First-principles data

The (010) surface of Nb3Mo2Ru (Cmmm) (6.7 Å film) was studied in HSE, where its work function equals 4.6 eV. the Ti6Ni7 (10-11) surface (R-3m, #166) (4.0 Å film) was studied in LDA, where its work function equals 4.1 eV. Within GGA-PBEsol, the Pt3Ni2Al (010) surface (Cmmm, #65) (11.6 Å film) is found to have a work function of 5.2 eV. Within r2SCAN+D3(BJ), a two-dimensional (2D) nanosheet of Be2H3BO5 (P1, #1) (2 layers) (remark: doubtful) is found to have a work function of 2.2 eV. The (001) surface of Cu2In (Cmcm) (4.3 Å film) was studied in r2SCAN+D4, where its work function equals 4.5 eV. Pb substituting for As (site 2 of 2) in a sheet of As2S2Se (1 in 8) was studied in r²SCAN (remark: doubtful), where its work function equals 6.0 eV. The (001) surface of BiO2 (C2/c) (14.6 Å film) was studied in vdW-DF2, where its work function equals 6.9 eV. Within vdW-DF-cx, the GaAl2PAs2 (100) surface (Immm, #71) (5.4 Å film) is found to have a work function of 4.6 eV. A (11-20) film of Y3C (about 7 Å thick, with Sc for the outermost Y) was studied in r²SCAN, where its work function equals 2.9 eV. the FeCo5Ni2 (100) surface (I4/mmm, #139) (6.9 Å film) was studied in HSE (remark: doubtful: the cells may be in different spin or electronic states, so their differences needn't come from the stated change), where its work function equals 4.2 eV. A sheet of TaMoSe4 (Pmma) (1 layer) was studied in r2SCAN+rVV10+SOC, where its work function equals 5.6 eV. the Au6CuAl2 (001) surface (Fmmm, #69) (12.4 Å film) was studied in r²SCAN, where its work function equals 4.8 eV. the NbW2Mo4 (100) surface (Fmmm, #69) (7.9 Å film) was studied in r²SCAN, where its work function equals 4.1 eV. The (111) surface of Ni6In2C (Fm-3m) (4.3 Å film) was studied in r²SCAN, where its work function equals 4.9 eV. Within HSE, the Au8Zn2Sn (100) surface (C2/m, #12) (21.2 Å film) is found to have a work function of 4.8 eV. Within r2SCAN+SOC, the La2AuGe (110) surface (Fm-3m, #225) (10.5 Å film) is found to have a work function of 2.9 eV. Within r2SCAN-L, the TiPdNiSn (110) surface (F-43m, #216) (11.0 Å film) is found to have a work function of 4.4 eV. Within LDA, a two-dimensional (2D) nanosheet of β-molybdenum ditelluride (1 layer) is found to have a work function of 4.8 eV. As measured, MoTe2 (1T' (monoclinic), P21/m) has a work function of 4.5 eV (film, UPS). the Ba2In (100) surface (Pnma, #62) (7.8 Å film) was studied in vdW-DF-cx, where its work function equals 0.9 eV. Within GGA-PBEsol, a thin film exposing the (110) face of Co2ZnSi (about 11 Å thick (on the ordered crystal's own axes)) is found to have a work function of 4.9 eV. The (100) surface of YGeS (P4/nmm) (11.2 Å film) was studied in GGA-PBEsol, where its work function equals 4.1 eV. Within LDA, the Mg2Ir3Zn3 (010) surface (Amm2, #38) (5.9 Å film) (remark: doubtful) is found to have a work function of 4.8 eV. Within HISS, the Fe4Co3Pd (100) surface (I4/mmm, #139) (9.6 Å film) is found to have a work function of 4.5 eV. the Ir3PtGa4 (110) surface (P4/mmm, #123) (6.2 Å film) was studied in GGA-PBEsol, where its work function equals 5.0 eV. the DyNiSb2 (100) surface (P4/nmm, #129) (4.3 Å film) was studied in PBEsol+SOC, where its work function equals 4.1 eV. Within PBEsol+U, a (100) film of LaSnO (about 10 Å thick (on the ordered crystal's own axes)) is found to have a work function of 2.8 eV. Within LDA, the Sc2CoAl4Ge2 (100) surface (I4/mmm, #139) (6.0 Å film) is found to have a work function of 4.4 eV. Within GGA-PBEsol, the (10-10) surface plane of platinum monoboride (PtB) (P-3m1, #164) (13.3 Å film) (remark: doubtful) is found to have a work function of 5.5 eV. the Rb2TaF2Br4 (110) surface (C2/m, #12) (11.9 Å film) was studied in HSE, where its work function equals 3.8 eV. Within GGA-PBEsol, the Ni4Si (110) surface (I4/m, #87) (3.8 Å film) is found to have a work function of 4.8 eV. the Sc3NiZn2 (010) surface (Cmmm, #65) (6.9 Å film) was studied in GGA-PBEsol, where its work function equals 4.0 eV. the NbAuAl (11-20) surface (P6_3/mmc, #194) (8.8 Å film) was studied in MVS, where its work function equals 4.6 eV.